Simulation summary

## B₄PN₃ (P4̄3m, No. 215)
DFT (PBEsol) results
bulk modulus: 288 GPa

## NiAs-type SnCu
DFT (PBEsol) results
room-temperature resistivity: 5.5 μΩ cm

## Ag₂InGe (P4/mmm, No. 123)
SevenNet-0 (machine-learned potential) results
elastic stiffness coefficient c44: 0.72 GPa
ν (Hill average): 0.483
longitudinal acoustic velocity (polycrystalline average): 2.999 km s⁻¹
transverse wave speed cT in a polycrystalline solid: 0.538 km s⁻¹
Debye characteristic temperature from elastic data: 67.65 K

## LiMg (P6̄m2, No. 187)
DFT (PBE) results
lowest optical-branch frequency at the BZ center (negative for an imaginary mode): 147.8 cm⁻¹

## Nb2TiC3 (P-3m1)
SevenNet-0 (machine-learned potential) results
elastic stiffness coefficient c44: 164.7 GPa
ν (Hill average): 0.298
longitudinal acoustic velocity (polycrystalline average): 8.215 km s⁻¹
transverse wave speed cT in a polycrystalline solid: 4.407 km s⁻¹
Debye characteristic temperature from elastic data: 658.0 K

## Sr₂N (R3̄m, No. 166), in the unit cell of Ca₂N
DFT (PBEsol) results
electronic density of states near the Fermi level (within about 0.2 eV): 0.366 states/eV per atom
avg. Fermi velocity vF: 4.084 10⁵ m/s
Hill shear modulus: 14.54 GPa
VRH Young's modulus: 40.27 GPa
elastic stiffness coefficient c11: 110.8 GPa
elastic stiffness coefficient c12: 47.70 GPa

## wurtzite ZnO (P63mc), at 2.5 GPa
DFT (PBE) results
calculated band-gap energy: 0.91 eV
experiment: ZnO (wurtzite, P63mc) at ambient pressure: band gap = 3.2 eV

## brucite MgH₂O₂ (P3̄m1, No. 164), at 1.5 gigapascals
PBE+D3(BJ) results
V/N: 7.8 Å³/atom
experiment: MgH2O2 (P-3m1) at ambient pressure: volume = 8.15 Å³/atom (diffraction)

## LaSi₂Ge₂ (P3̄m1, No. 164)
r2SCAN meta-GGA results
bulk modulus: 72 GPa

## NaAlGa (P4/nmm, No. 129), in the unit cell of NaAlSi
revPBE+D3(BJ) results
electronic density of states near the Fermi level (within about 0.2 eV): 0.378 states/eV per atom

## Al₂N (I4₁/amd, No. 141)
revPBE results
electronic density of states near the Fermi level (within about 0.2 eV): 0.386 states/eV per atom

## rock-salt SrS (Fm-3m), -1.5% biaxial strain in the (001) plane
r2SCAN meta-GGA results
hole eff. mass (directional harmonic avg.): 0.548 mₑ
strain energy: 5.776 meV per atom
average in-plane stress (tensile positive): -2.205 GPa

## Hf₂Ge (I4/mcm, No. 140)
r2SCAN meta-GGA results
remark: doubtful: the k-mesh, or the interpolation on it, may be too coarse
electronic density of states near the Fermi level (within about 0.2 eV): 0.325 states/eV per atom

## tetragonal PtS, at 10 gigapascals
PET-OMAD-S (machine-learned potential) results
bulk modulus: 186 GPa

## cubic BN, ε_[110] = +2.4%, uniaxial
PET-OMat-S (machine-learned potential) results
strain energy: 8.088 meV per atom
uniaxial tensile stress (negative in compression): 18.48 GPa

## ordered ZnSe₀.₅Te₀.₅ (P4̄m2, No. 115), ε_[001] = +2%, uniaxial
PET-MAD-S 1.6 (machine-learned potential) results
orientation-averaged phonon thermal conductivity at room temperature: 14.81 W m-1 K-1
κ_lat ⊥ c at room temperature: 14.81 W m-1 K-1
c-axis κ_lat at room temperature: 14.83 W m-1 K-1
directionally averaged lattice thermal conductivity at room temperature without isotope scattering: 15.51 W m-1 K-1

## fcc Ca (Fm3̄m, No. 225), (111)-plane biaxial strain: -1%
DFT (PBEsol) results
electronic density of states near the Fermi level (within about 0.2 eV): 1.269 states/eV per atom
avg. Fermi velocity vF: 3.614 10⁵ m/s
orientationally averaged unscreened plasma frequency: 4.012 eV
ab-plane unscreened plasma frequency: 4.044 eV
c-axis Drude plasma frequency: 3.949 eV
direction-averaged resistivity scaling figure of merit (ρ0λ): 11.72 10⁻¹⁶ Ω m²

## zinc-blende GaAs (F4̄3m, No. 216), (111)-plane biaxial strain: -1.5%
GW (G0W0@LDA) results
calculated band-gap energy: 1.10 eV
experiment: unstrained GaAs (sphalerite, F-43m): band gap = 1.42 eV (298 K)

## AlB2-type VB₂ (P6/mmm, No. 191)
DFT-LDA results
electronic density of states near the Fermi level (within about 0.2 eV): 0.384 states/eV per atom
avg. Fermi velocity vF: 5.162 10⁵ m/s

## MgSnO2 (R3m)
DFT-LDA results
calculated band-gap energy: 0.00 eV

## rhombohedral BaTiO₃ (R3m, No. 160), uniaxial strain ∥ [0001]: +3%, transverse dimensions constant
DFT-LDA results
remark: doubtful
hole eff. mass (directional harmonic avg.): 1.179 mₑ

## B1 KI
DFT (PBEsol) results
length of lattice vector a: 6.983 Å
crystallographic density Dx: 3.238 g cm⁻³
mean distance to the closest neighbouring atom: 3.492 Å
average distance from K to its 6 nearest neighbors: 3.492 Å
experiment: a = 7.066 Å (cubic), density = 3.13 g/cm³ (cubic, specific gravity)

## elpasolite Cs₂NaYCl₆
r2SCAN meta-GGA results
effective mass of electrons: 1.46 mₑ

## NbCo2Cu (P4/mmm)
DFT (PBEsol) results
V/N: 12.2 Å³/atom